| Crystal | Space group | System | expt. | Method | Remark | Result |
|---|---|---|---|---|---|---|
| Hg₃Zn₂CdS₃Se₃ | Cm, monoclinic | - | - | DFT-HSE06 | - | mass density 6.402 g/cm3; ⟨dNN⟩ 2.480 Å; lattice constant a 15.45 Å; b-axis lattice constant 4.138 Å; unit cell dimension c 9.908 Å; interaxial angle β in the conventional cell 105.3 degrees |
| Nb₂Ta₂S₅Se₃ | P3m1, trigonal | at 3 gigapascals | - | HSE06+D3(BJ) | - | calculated energy gap 0.00 eV |
| nickel vanadium germanide NiVGe | I4/mmm, tetragonal | fixed TiVGe cell | - | DFT-PBEsol | - | density of states N(E) averaged over approximately EF ± 0.2 eV 0.999 states/eV per atom |
| Sr₄TaSbN₂O₆ | Amm2, orthorhombic | - | - | HSE06+BSE | - | electron–hole binding energy of the lowest direct excitonic state 0.479 eV; E_opt (first bright exciton) 3.566 eV; spectral reflectance at 589 nm 13.46 %; RI at 589 nm 2.159 |
| intermetallic Ru₆CoAl | Pm-3, cubic | - | - | DFT-r2SCAN | - | formation energy from the elements 0.22 eV per atom |
| intermetallic TaFeCo₄ | F-43m, cubic | fixed HfFeCo₄ cell | - | DFT-HSE06 | - | calculated energy gap 0.00 eV |
| intermetallic Re₃Pd₅ | Cmmm, orthorhombic | - | - | DFT-r2SCAN | - | formation energy from the elements 0.24 eV per atom |
| strontium calcium tin silicide Sr₆Ca₆SnSi₅ | P-6, hexagonal | (0001)-plane biaxial strain: -1.5% | - | DFT-r2SCAN | - | strain energy per atom 3.796 meV per atom; mean in-plane stress (negative in compression) -1.265 GPa |
| intermetallic AuPd₄ | I4/mmm, tetragonal | - | - | DFT-PBEsol | - | mass density 13.76 g/cm3; ⟨dNN⟩ 2.744 Å; lattice constant a 2.768 Å; unit cell dimension c 19.62 Å; mean distance between the palladium site and the 12 closest atoms 2.762 Å |
| intermetallic VRh | P4/mmm, tetragonal | at 3 gigapascals | VRh (P4/mmm) at ambient pressure: volume = 13.58 Å³/atom (diffraction) | PET-OMAD-S (machine-learned potential) | - | V/N 13.0 Å3/atom |
| Ta2Nb2VN5 | P-6m2 | +3% biaxial strain in the (0001) plane | - | PET-OMAD-S (machine-learned potential) | - | strain energy per atom 35.07 meV per atom; mean in-plane stress (negative in compression) 17.32 GPa |
| C₁₃H₁₀N₄Te₅ | C2, monoclinic | (010)-plane biaxial strain: -1.5% | - | HSE06+D3 | - | lattice constant a 19.17 Å; b-axis lattice constant 6.885 Å; unit cell dimension c 7.799 Å; mass density 2.977 g/cm3; ⟨dNN⟩ 1.294 Å; shortest C nearest-neighbour distance 1.081 Å |
| Pd₈SbP₂ | C2/m, monoclinic | - | - | PET-MAD-S 1.6 (machine-learned potential) | - | formation energy from the elements -0.49 eV per atom |
| PbGe₃Si₁₄C₂ | Pm, monoclinic | (100)-plane biaxial strain: -2% | - | DFT-PBEsol | - | V/N 18.9 Å3/atom |
| copper cobalt titanium selenide Cu₂CoTiSe₄ | I-42m, tetragonal | - | - | PET-OMat-S (machine-learned potential) | - | formation energy from the elements -0.41 eV per atom |
| potassium gold chloride K₅AuCl₄ | C2/m, monoclinic | - | - | WC | - | calculated lowest direct bandgap 3.447 eV |
| lanthanum silver gold oxide La₂AgAuO₄ | P-1, triclinic | [010] axis strained uniaxially by +2% | - | DFT-r2SCAN | - | V/N 18.4 Å3/atom |
| HfAuNi4 | F-43m | - | - | optB88-vdW | doubtful: it includes the strain energy of another functional's geometry | formation energy from the elements -0.46 eV per atom |
| PbZnSSe | P6₃mc, hexagonal | fixed HgZnSSe cell | - | DFT (LDA) | - | calculated energy gap 0.54 eV |
| BeCd₅S₄Te₂ | P3m1, trigonal | - | - | DFT-PBEsol | - | lowest zone-centre optic mode frequency (negative when imaginary) 23.38 cm⁻¹ |
| HfPdNiAl | F-43m | - | - | DFT-r2SCAN | - | mass density 10.22 g/cm3; ⟨dNN⟩ 2.694 Å; lattice constant a 6.222 Å; smallest separation between any palladium atom and another atom 2.694 Å |
| Fe2S3 | P-31c | - | - | DFT (LDA) | - | total magnetic moment per atom 0.00 Bohr magnetons per atom |
| C5H8Se3 | C2/c | on the lattice of C5H8Te3 | - | HSE06+D3 | - | calculated energy gap 2.74 eV |
| CsLiTeBr₄Cl₂ | C2, monoclinic | - | - | DFT-HSE06 | doubtful | hole effective mass (harmonic mean over directions) 4.519 m_0 |
| nickel chromium tin oxide NiCr₂SnO₆ | R3, rhombohedral | (11-20) biaxial strain, ε∥ = +1.5%, ε⊥ = 0 | - | DFT-PBEsol | - | total magnetic moment per atom 0.40 Bohr magnetons per atom |
| indium gold aluminum germanide In₃AuAl₃Ge₂ | P-62m, hexagonal | (10-10) biaxial strain, ε∥ = +2.4%, ε⊥ = 0 | - | DFT-HSE06 | doubtful | strain energy per atom 10.64 meV per atom |
| SrZrF6 | R-3 | - | - | r²SCANh | - | calculated energy gap 8.94 eV |
| C₆Br₂N₄S₂ | P2₁/c, monoclinic | at 6 gigapascals | - | r²SCAN+SOC | - | electron effective mass 1.33 m_0 |
| intermetallic Ti₈Ru₃Cu₅ | P4mm, tetragonal | - | - | OFR2 | - | density of states N(E) averaged over approximately EF ± 0.4 eV 1.021 states/eV per atom |
| W3MoS8 | Imm2 | at 4 GPa | - | GFN1-xTB (tight binding) | doubtful | electron effective mass 0.99 m_0 |
| MnGaSbS | R3m, rhombohedral | - | - | DFT-r2SCAN | not the ground state | highest spin magnetic moment among all atomic sites 4.444 Bohr magnetons |
| V3Co | Pm-3n | +2% uniaxial strain along [110] | - | DFT-r2SCAN | - | strain energy per atom 4.196 meV per atom; uniaxial normal stress (compression negative) 5.447 GPa |